F6KNa2Sc (Fm-3m) / PET-MAD-S 1.6 (machine-learned potential) / mean atomic volume 17.4 Å^3/atom
MoAg (Pmma) / PBE / E_form 0.50 eV per atom
ordered Ta0.625Nb0.375C (R3m) / PET-OMAD-S (machine-learned potential) / lowest Γ-point phonon frequency excluding acoustic modes (imaginary reported as negative) 54.17 cm^-1
ice VIII (H2O) (I41/amd) / PBE+D3(BJ) / mean atomic volume 6.3 Å^3/atom [expt.: volume = 6.20 Å³/atom (diffraction)]